Simulation summary

Ge5Si5C4 (R3m), at 4 GPa by MACE-MPA-0 (machine-learned potential) -> volume per atom 15 Å³/atom
CBr4 (I-42m), at 2 GPa by SCAN+rVV10 -> volume per atom 25 Å³/atom; vs expt.: CBr4 (C2/c) at ambient pressure: volume 31.88 Å³/atom (diffraction)
cubic silicon tetrabromide (I-43m, no. 217) by r2SCAN+D3(BJ) (remark: doubtful: two programs disagree under rev-vdW-DF2) -> volume per atom 39 Å³/atom; vs expt.: SiBr4 (P21/c): volume 33.91 Å³/atom (147 K, diffraction)
monoclinic LaSr5N4 (C2/m, no. 12), biaxial ε_∥ = +0.5%, (100) plane by PET-MAD-S 1.6 (machine-learned potential) -> volume per atom 24 Å³/atom
monoclinic YScSe3 (P21/m, no. 11) by DFT-PBEsol -> volume per atom 26 Å³/atom
rhombohedral InSrB2O6 (R-3, no. 148) by DFT-PBEsol -> volume per atom 12 Å³/atom
tetragonal GaHgCuIr (I-4m2, no. 119) by PET-MAD-S 1.6 (machine-learned potential) (remark: doubtful: it relaxed to a cell whose proportions differ from the given one's by over 8%) -> volume per atom 15 Å³/atom
tetragonal InCa2BaO4F (I4/mcm, no. 140) by SevenNet-0 (machine-learned potential) -> volume per atom 15 Å³/atom
rhombohedral Ge2SiC (R3m, no. 160) by WC -> volume per atom 16 Å³/atom
IrAlO4 (I41md), -1% uniaxial strain along [110] by MACE-MPA-0 (machine-learned potential) -> volume per atom 10 Å³/atom
cubic CuMo4Ti (F-43m, no. 216) by MACE-MPA-0 (machine-learned potential) -> volume per atom 16 Å³/atom
monoclinic AuIrS4 (P2/m, no. 10), biaxial ε_∥ = +2.25%, (001) plane by DFT-PBEsol -> volume per atom 19 Å³/atom
tetragonal MoZr2Sb (P4/mmm, no. 123) by PET-OMat-S (machine-learned potential) -> volume per atom 20 Å³/atom
W2S3Se (R3m) by GFN1-xTB (tight binding) (remark: doubtful: it relaxed to a cell whose proportions differ from the given one's by over 8%) -> volume per atom 17 Å³/atom
monoclinic BiZnAg (C2/m, no. 12), biaxial ε_∥ = +1.2%, (010) plane by HISS -> volume per atom 24 Å³/atom
orthorhombic lithium thiogallate (Amm2, no. 38) by SOGGA -> volume per atom 19 Å³/atom; vs expt.: LiGaS2 (Pna21): volume 19.90 Å³/atom (diffraction)
monoclinic ordered Zr0.5Ti0.5WC2 (C2/m, no. 12), biaxial ε_∥ = +1.6%, (001) plane by PET-OMAD-S (machine-learned potential) -> volume per atom 11 Å³/atom
orthorhombic LiHTe (Pmc21, no. 26) by DFT-PBEsol -> volume per atom 22 Å³/atom
tetragonal Ga2CdPtBa (I-4m2, no. 119), -2.25% strain applied along the [110] axis by MACE-MPA-0 (machine-learned potential) -> volume per atom 23 Å³/atom
tetragonal RuV7 (I4/mmm, no. 139), -3% strain applied along the [001] axis by DFT-PBEsol -> volume per atom 13 Å³/atom
Mg3Ga2P4 (C2/c), at 6 GPa by DFT-r2SCAN -> volume per atom 18 Å³/atom
trigonal ordered PtSe1.6Te0.4 (P3m1, no. 156) by r2SCAN+rVV10 -> volume per atom 22 Å³/atom
MgAuP (P63/mmc), at 4 GPa by DFT-r2SCAN -> volume per atom 17 Å³/atom
B2 AuTi (Pm-3m, no. 221) by EAM (force field) -> volume per atom 18 Å³/atom; vs expt.: volume 17.23 Å³/atom (diffraction)